{"compound": "Pb4SnSeTe4(11-20) surface", "space_group": "R3m", "system": "slab thickness = 9.1 Å", "method": "GGA-PBE", "calculated smallest direct gap [eV]": 0.935}
{"compound": "GeSi2(11-20) surface", "space_group": "P3m1", "system": "H-capped slab of thickness 5.9 Å", "method": "HSEsol", "calculated smallest direct gap [eV]": 2.137}
{"compound": "zinc-blende SiC(110) surface", "system": "H-capped slab of thickness 7.7 Å", "method": "GGA-PBEsol", "calculated smallest direct gap [eV]": 2.066, "experiment": "bulk SiC (cubic, F-43m): smallest direct gap = 6.0 eV (300 K)"}
{"compound": "GaS (gallium sulfide)", "space_group": "R-3m", "system": "atomically thin sheet, layer number N = 1", "method": "PBE+D3", "calculated smallest direct gap [eV]": 2.525, "experiment": "GaS (3-layer polytype, R-3m): band gap = 2.55 eV (film, room-temperature photoluminescence)"}